Computed values

Within r²SCAN+rVV10, hexagonal MoVSe<sub>4</sub> in No. 187 (lattice fixed to that of MoVS<sub>4</sub>) is found to have a net spin moment of 0.16 Bohr magnetons per atom.
Within PBEsol, vanadium dioxide(R) ((001) biaxial strain, ε = +1.6%) is found to have an atomic volume of 9.8 Å3/atom. Experimentally, unstrained VO2 (P42/mnm) has a volume of 9.77 Å³/atom (diffraction).
Within PET-OMAD-S (machine-learned potential), hexagonal ordered Sn<sub>0.5</sub>Ge<sub>0.5</sub> in No. 186 is found to have a relative total energy (I-4m2 phase taken as zero) of -69.35 meV atom⁻¹.
Within PBE+D3, rhombohedral ordered In<sub>1.5</sub>Ga<sub>0.5</sub>O<sub>3</sub> in No. 146 is found to have an electron effective mass of 0.17 m_e.
trigonal In<sub>3</sub>AlGa<sub>2</sub>P<sub>6</sub> in No. 157 ((0001) biaxial strain, ε = -1%) was studied in PET-OMat-S (machine-learned potential), where its E(ε) − E(0) equals 2.270 meV atom⁻¹ and its mean in-plane stress (negative in compression) equals -1.544 GPa.
Within PBEsol, Sn3S5Se in P3m1 (-2.25% biaxial strain in the (0001) plane, other dimensions held) is found to have an electron effective mass of 0.32 m_e.
Within PET-OMat-S (machine-learned potential), CuZr in Cmcm (-1.5% biaxial strain in the (100) plane) is found to have an atomic volume of 17.3 Å3/atom.
triclinic Rb<sub>2</sub>CrSi<sub>3</sub>O<sub>9</sub> in No. 1 was studied in r²SCAN, where its maximum site-projected spin moment equals 2.070 μB.
Within PBE, monoclinic TiTaNb<sub>2</sub>N<sub>4</sub> in No. 10 (at 2.5 gigapascals) is found to have a lattice parameter along the a axis of 5.332 angstrom, a b-axis lattice constant of 3.084 angstrom, a cell parameter along the c axis of 5.373 angstrom, a density of 9.371 g/cm³ and an average nearest-neighbor distance ⟨d<sub>NN</sub>⟩ of 2.159 angstrom.
Within PBEsol, FeB-type TiSi in Pnma (+3% biaxial strain in the (010) plane) (remark: doubtful) is found to have an E(ε) − E(0) of 21.50 meV atom⁻¹.
Within HSE06@PBE, AsCl3 in R-3 (at 1 GPa) is found to have a calculated direct band gap of 4.619 eV.
trigonal In<sub>3</sub>GaTe<sub>2</sub>Se<sub>2</sub> in No. 156 ((0001) biaxial strain, ε = +2%) was studied in PBE+D3(BJ), where its atomic volume equals 31.6 Å3/atom.
Within PBE, rhombohedral Cu<sub>3</sub>SbSe<sub>4</sub> in No. 160 (at 1.5 gigapascals) is found to have a lattice parameter along the a axis of 3.944 angstrom, a cell parameter along the c axis of 40.76 angstrom, a density of 5.700 g/cm³, an average nearest-neighbor distance ⟨d<sub>NN</sub>⟩ of 2.418 angstrom, a minimum distance from Se to its nearest neighbors of 2.342 angstrom and a maximum first-shell bond length around selenium of 2.426 angstrom. In experiments on Cu3SbSe4 (I-42m) at ambient pressure, the density is 6 g/cm³ (298 K, pycnometric).
Within r²SCAN, tetragonal Ba<sub>3</sub>RuMnO<sub>7</sub> in No. 107 is found to have a net spin moment of 0.53 Bohr magnetons per atom.
Within PBE, orthorhombic ordered Mo<sub>0.25</sub>W<sub>0.75</sub> in No. 40 is found to have an atomic volume of 16.3 Å3/atom.
monoclinic InLiSe in No. 12 was studied in PBEsol, where its enthalpy of formation equals -0.50 eV atom⁻¹.